Computed values

compound	symmetry	case	method	remark	result	experiment
Ca2Y2CAs2	P-6m2	-	DFT (PBEsol)	-	volume per atom 25.1 Å^3/atom	-
bcc Mg	-	-	DFT (PBEsol)	doubtful	volume per atom 22.4 Å^3/atom	Mg (P63/mmc): volume 23.24 Å³/atom (diffraction)
Ga3SeS2	C2/m	-	HSE06@PBE	-	computed lowest direct band-gap energy E_dir 2.026 eV	-
cubic CaF2	-	neutral interstitial Cu atom, supercell of 24 atoms	optB86b-vdW	-	computed largest gap near E_F 1.835 eV; computed gap between the highest occupied and lowest unoccupied levels 0.286 eV	undoped CaF2 (fluorite, Fm-3m): band gap 12.11 eV (298 K)